- barium indium oxide BaIn₂O₄ [P2₁/c]: HSE06+D3 energy of formation -2.05 eV/atom
- intermetallic Cr₃Ir [Pm3̄n]: r2SCAN+D4 longitudinal speed of sound 5.44 km/s, transverse speed of sound 3.16 km/s, Debye temperature 442 K; vs observed: Debye temperature 449 K (calorimetric, specific heat)
- full-Heusler Rh₂MnSn: LAK spin moment of Rh 0.61 μB, spin moment of Mn 4.08 μB
- cobalt gallium oxide CoGa₂O₄ [Imma]: r2SCAN+rVV10 spin moment of Co 2.52 μB
- rock-salt CaO [Fm3̄m]: r2SCANh (remark: without LO-TO splitting) top optical phonon 289 cm-1; vs observed: highest zone-centre phonon 295 cm⁻¹ (infrared dielectric response)
- Fe₂BP₃O₁₂ [P6₃/m]: PBE0 spin moment of Fe 4.05 μB
- rock-salt BaSe [Fm3̄m]: MS2 volume 36.3 Å³/atom; vs observed: volume 35.94 Å³/atom (diffraction)
- LuCo3 [R-3m]: r2SCAN0 spin moment of Lu 0.41 μB, spin moment of Co 2.24 μB
- defect chalcopyrite HgGa₂Se₄: r2SCAN meta-GGA energy of formation -0.60 eV/atom
- crednerite CuMnO₂: PBE+U bulk modulus 103 GPa; vs observed: bulk modulus 116 GPa (monoclinic distorted delafossite, powder, synchrotron XRD in diamond anvil cell)
- K2Si2O5 [Cc]: HSE06 hybrid DFT energy of formation -2.61 eV/atom; vs observed: formation enthalpy -2.889 eV/atom (monoclinic, 298 K)
- SnP₂S₆ [R3]: DFT-LDA volume 21.1 Å³/atom